C49-TiSi2 by PBEsol -> average volume per atom 13.9 A^3/atom [expt.: TiSi2 (Fddd): volume 14.14 Å³/atom (diffraction)]
cubic Te (#221) by r2SCAN -> average volume per atom 32.5 A^3/atom [expt.: Te (P3121): volume 33.99 Å³/atom (diffraction)]
Sc2O3 (R-3c) by rigid-ion Morse (force field) -> average volume per atom 11.7 A^3/atom [expt.: Sc2O3 (Ia-3): volume 11.96 Å³/atom (diffraction)]
monoclinic silver indium bismuth oxide Ag3InBi2O6 (#12) by PBE -> average volume per atom 17.7 A^3/atom
SiC (P-6m2) by LDA -> average volume per atom 12.9 A^3/atom [expt.: SiC (R3m): volume 10.36 Å³/atom (diffraction)]
monoclinic lithium sodium silver oxide LiNa2AgO2 (#15) by PBEsol+D3 -> average volume per atom 14.1 A^3/atom
monteponite (CdO) by rSCAN -> average volume per atom 13.1 A^3/atom [expt.: volume 12.95 Å³/atom (diffraction)]
orthorhombic thallium indium lead iodide TlInPb2I6 (#38) by AM05 -> average volume per atom 41.2 A^3/atom
In5P3Sb2 (Imm2) by PET-OMAD-S (machine-learned potential) -> average volume per atom 28.7 A^3/atom
tetragonal Hf2GeSiO8 (#82) by PBEsol -> average volume per atom 9.9 A^3/atom
cubic bismuth gallium bromide Bi3GaBr3 (#221) by PBE -> average volume per atom 33.9 A^3/atom
body-centered cubic Ba by r2SCAN -> average volume per atom 65.0 A^3/atom [expt.: volume 63.44 Å³/atom (300 K, diffraction)]
tetragonal Mo2Ta2CN (#119) by r2SCAN -> average volume per atom 12.8 A^3/atom
monoclinic yttrium tantalum niobium oxide Y2TaNbO8 (#5) by PBEsol -> average volume per atom 12.0 A^3/atom
triclinic InAlGa6P6As2 (#1) by GFN1-xTB (tight binding) -> average volume per atom 22.9 A^3/atom
L21 Co2CrSi by MACE-MPA-0 (machine-learned potential) -> average volume per atom 11.2 A^3/atom
cubic lithium zinc cadmium chloride Li4ZnCdCl8 (#216) by PBE+D3 -> average volume per atom 20.6 A^3/atom
rhombohedral cobalt chromium iron oxide Co2Cr3FeO8 (#166) by PBE (remark: not the ground state) -> average volume per atom 10.3 A^3/atom
rhombohedral yttrium hafnium boride YHf2B6 (#166) by PET-OMAD-S (machine-learned potential) -> average volume per atom 10.4 A^3/atom
monoclinic potassium silver gold antimonide K4AgAuSb2 (#12) by PET-MAD-S 1.6 (machine-learned potential) -> average volume per atom 34.0 A^3/atom
tetragonal titanium niobium nitride Ti2NbN3 (#139) by PBE -> average volume per atom 10.0 A^3/atom
Ni2Ge (P63/mmc) by PBEsol -> average volume per atom 11.4 A^3/atom
hexagonal hafnium carbide HfC (#194) by PET-MAD-S 1.6 (machine-learned potential) -> average volume per atom 14.9 A^3/atom
hcp Cu by PBE -> average volume per atom 12.1 A^3/atom [expt.: Cu (Fm-3m): volume 11.81 Å³/atom (diffraction)]